DFT results

When Al6 As1 Ga1 P6 (R3m) is calculated with HSE06, the computed largest gap near E$_F$ is 2.030 eV and the computed gap between the highest occupied and lowest unoccupied levels is 2.030 eV.
We ran HSE06 on sodium incorporated on the zinc sublattice (Na$_{\mathrm{Zn}}$) in lithium niobate-type ZnGeO$_3$ (1 in every 8 substituted) and found that its computed largest gap near E$_F$ is 3.341 eV, its computed gap between the highest occupied and lowest unoccupied levels is 0.000 eV and its maximum site-projected spin moment is 0.096 Bohr magnetons.
When chlorine incorporated on the sulfur sublattice (Cl$_{\mathrm{S}}$) in ordered Rb$_2$S$_{0.5}$Se$_{0.5}$ (P4/mmm) (dopant: Cl, 25%) is calculated with SCAN, the computed largest gap near E$_F$ is 1.968 eV and the computed gap between the highest occupied and lowest unoccupied levels is 0.000 eV.
We ran r2SCAN+D3(BJ) on Pt1 S8 Se2 Sn4 (Cm) and found that its computed largest gap near E$_F$ is 1.465 eV and its computed gap between the highest occupied and lowest unoccupied levels is 1.465 eV.
When a two-dimensional crystal of Mo3 S5 Te1 is calculated with r2SCAN, the computed largest gap near E$_F$ is 1.792 eV and the computed gap between the highest occupied and lowest unoccupied levels is 1.792 eV.
When Ba1 La1 Ni1 O6 Ru1 (I$\bar{4}$) is calculated with r2SCAN, the computed largest gap near E$_F$ is 0.907 eV and the computed gap between the highest occupied and lowest unoccupied levels is 0.907 eV.
When Br6 Ge1 Sc1 Tl1 (P312) is calculated with PBEsol, the computed largest gap near E$_F$ is 2.465 eV and the computed gap between the highest occupied and lowest unoccupied levels is 2.465 eV.
We ran GW (G0W0 from r2SCAN) on Mn substituting for Ta in M-YTaO4 (C2/c) (1 in 4) and found that its computed largest gap near E$_F$ is 2.946 eV and its computed gap between the highest occupied and lowest unoccupied levels is 2.946 eV. Experimentally, undoped YTaO4 (C2/c) has a band gap of 5.0 eV (transmittance).
When lithium incorporated on the magnesium sublattice (Li$_{\mathrm{Mg}}$) in Mg1 S2 Te1 Zn2 (Imm2) (1 in every 5 substituted) is calculated with PBEsol, the computed largest gap near E$_F$ is 0.826 eV and the computed gap between the highest occupied and lowest unoccupied levels is 0.000 eV.
When cadmium incorporated on the titanium sublattice (Cd$_{\mathrm{Ti}}$) in geikielite (MgTiO$_3$) (dopant: Cd, 25%) is calculated with PBEsol0, the computed largest gap near E$_F$ is 3.170 eV, the computed gap between the highest occupied and lowest unoccupied levels is 2.153 eV, the total spin moment per cell is 2 Bohr magnetons and the maximum site-projected spin moment is 0.530 Bohr magnetons. As measured, undoped MgTiO3 (R-3) has a band gap of 3.7 eV (298 K).
When gallium incorporated on the mercury sublattice (Ga$_{\mathrm{Hg}}$) (3-fold site) in Cs2 Hg3 S8 Sn2 (P$\bar{1}$) (1 in every 6 substituted) is calculated with r2SCAN, the computed largest gap near E$_F$ is 1.764 eV and the computed gap between the highest occupied and lowest unoccupied levels is 0.000 eV.
We ran r2SCAN on titanium incorporated on the hafnium sublattice (Ti$_{\mathrm{Hf}}$) (next to 2 S and 4 Se) in a sheet of ordered Hf$_{0.4}$Zr$_{0.6}$S$_{1.4}$Se$_{0.6}$ (1 in every 4 substituted) and found that its computed largest gap near E$_F$ is 0.949 eV and its computed gap between the highest occupied and lowest unoccupied levels is 0.949 eV.
We ran HSE06 on Bi1 F6 Tl1 (R$\bar{3}$) and found that its computed largest gap near E$_F$ is 3.950 eV and its computed gap between the highest occupied and lowest unoccupied levels is 3.950 eV.
When a two-dimensional crystal of Ge1 S2 Se4 Sn2 is calculated with HSE06, the computed largest gap near E$_F$ is 1.244 eV and the computed gap between the highest occupied and lowest unoccupied levels is 1.244 eV.
When antimony incorporated on the selenium sublattice (Sb$_{\mathrm{Se}}$) in Cr1 Cs1 Se2 (R$\bar{3}$m) (1 in every 14 substituted) is calculated with PBEsol (remark: doubtful: the moment doesn't fit the electron count, so bands are partly filled on this k-mesh), the computed largest gap near E$_F$ is 0.522 eV and the computed gap between the highest occupied and lowest unoccupied levels is 0.000 eV.
When palladium incorporated on the vanadium sublattice (Pd$_{\mathrm{V}}$) in scheelite-type ScVO$_4$ (I4$_1$/a) (1 in every 4 substituted) is calculated with GAM, the computed largest gap near E$_F$ is 1.095 eV and the computed gap between the highest occupied and lowest unoccupied levels is 0.000 eV. Experiment gives undoped ScVO4 (I41/amd) an optical gap of 3.49 eV (77 K, lowest band of the luminescence excitation spectrum).